DFT results

compound & space group & system & method & remark & result & expt. \\
\hline
rock salt SrS & Fm-3m & +3% uniaxial deformation along [001], cell otherwise fixed & WC & without LO-TO splitting & ω$_{max}$(Γ) 195 1/cm & unstrained SrS (Fm-3m): zone-centre TO phonon 185 cm⁻¹ \\
NbSiC$_{2}$ & Pm & - & DFT (r2SCAN) & - & lattice constant a 5.932 Å; lattice parameter b 3.208 Å; lattice parameter c 12.62 Å; density 5.014 g/cm^3; average nearest-neighbor distance 1.929 Å; ∠(a, c) of the conventional cell 91.82 ° & - \\
Y$_{3}$ScIn$_{2}$N$_{6}$ & Pmmm & +3% biaxial strain parallel to (001), zero out-of-plane strain & PET-OMAD-S (machine-learned potential) & - & strain energy E$_{s}$ 28.37 meV atom⁻¹; mean biaxial stress (tension positive) 10.69 GPa & - \\
ordered In$_{0.75}$Ga$_{0.25}$P$_{0.25}$Sb$_{0.75}$ & Pmm2 & +3.6% uniaxial deformation along [001], cell otherwise fixed & DFT-PBE & - & average nearest-neighbor distance 2.755 Å; shortest bond length from In to its first coordination sphere 2.684 Å; longest In–neighbour distance in the first coordination sphere 2.872 Å & - \\
cubic SrTiO$_{3}$ & - & under biaxial strain of +1.6% in the (001) plane & DFT-PBE & - & average volume per atom 12.5 Å³/atom & unstrained SrTiO3 (Pm-3m): volume 11.91 Å³/atom (diffraction) \\
Eu2CuHg8 & P4/mmm & - & PBE+U & - & ΔH$_{f}$ -0.26 eV per atom & - \\
monoclinic ZrO$_{2}$ & - & - & DFT (r2SCAN) & doubtful: it includes the strain energy of another functional's geometry & ΔH$_{f}$ -3.80 eV per atom & formation enthalpy -1100.6 kJ/mol, or -3.8023 eV/atom (monoclinic, 298 K) \\
RuCoSi$_{4}$ & R-3m & under an applied pressure of 3 GPa & PET-OMat-S (machine-learned potential) & - & average volume per atom 13.8 Å³/atom & - \\
Y3ScHg4 & Im-3m & - & PET-OMat-S (machine-learned potential) & - & bulk modulus K 65 GPa & - \\
Nb$_{3}$AlC$_{2}$ & P6$_{3}$/mmc & - & DFT (r2SCAN) & - & density 6.797 g/cm^3; average nearest-neighbor distance 2.306 Å; lattice constant a 3.114 Å; lattice parameter c 19.19 Å; first-shell ⟨d⟩ at the Nb site 2.207 Å & - \\
CuAlSiSe$_{4}$ & Aem2 & - & DFT (r2SCAN) & - & electronic DOS in a window of about ±0.4 eV centered on the Fermi energy 0.188 states/eV per atom & - \\
CaMgCd$_{2}$Cl$_{8}$ & P2/m & - & PBE+D3(BJ) & - & lattice constant a 6.649 Å; lattice parameter b 3.847 Å; lattice parameter c 11.88 Å; density 3.188 g/cm^3; average nearest-neighbor distance 2.607 Å; ∠(a, c) of the conventional cell 100.8 ° & - \\
NbWAsP3 & Cm & - & DFT-PBEsol & - & shortest bond length from W to its first coordination sphere 2.474 Å; longest W–neighbour distance in the first coordination sphere 2.680 Å & - \\
B2 IrAl & Pm-3m & - & AM05 & doubtful & electronic DOS in a window of about ±0.2 eV centered on the Fermi energy 0.267 states/eV per atom & - \\
ordered Ca$_{3}$Sn$_{0.5}$Ge$_{0.5}$O & P4/mmm & - & PBE+D3(BJ) & doubtful & C$_{44}$ 53.58 GPa; Poisson's ratio from the Hill-averaged bulk and shear moduli 0.178; polycrystalline longitudinal sound velocity 5.942 km/s; v$_{t}$ (polycrystal) 3.718 km/s; Θ$_{D}$ (elastic) 441.0 K & - \\
CoAl$_{3}$ & Pm-3m & uniaxial strain ε = +2.4% along [111] & SevenNet-l3i5 (machine-learned potential) & - & average volume per atom 13.7 Å³/atom & - \\
ordered Zr$_{0.4}$Ti$_{0.6}$N & R-3m & - & DFT-PBEsol & - & electronic DOS in a window of about ±0.2 eV centered on the Fermi energy 0.373 states/eV per atom & - \\
PbZrO$_{2}$Se & P4/mmm & under an applied pressure of 5 GPa & DFT-PBEsol & - & softest optical mode frequency at q = 0 (negative if unstable) -210.6 1/cm & - \\
LuVGe$_{4}$ & F222 & - & WC & doubtful: it includes the strain energy of another functional's geometry & ΔH$_{f}$ -0.29 eV per atom & - \\
TiGeSi4N8 & Pm & - & PET-MAD-S 1.6 (machine-learned potential) & - & average volume per atom 11.3 Å³/atom & - \\
Fe$_{2}$CoNi & P2/m & uniaxial strain ε = +2% along [010] & DFT (r2SCAN) & - & magnetization M 2.02 μ_B/atom & - \\
CsTlP2S6 & Imm2 & +1.2% biaxial strain in the (100) plane & DFT-PBEsol & - & longest S–neighbour distance in the first coordination sphere 2.150 Å; perpendicular strain ε$_{⊥}$ along the (100) normal -0.282 % & - \\
BiAs & R3m & - & vdW-DF-C09 & - & average volume per atom 28.1 Å³/atom & - \\
rhombohedral PbMnI4 & R-3m & - & DFT (LDA) & - & magnetization M 0.83 μ_B/atom & - \\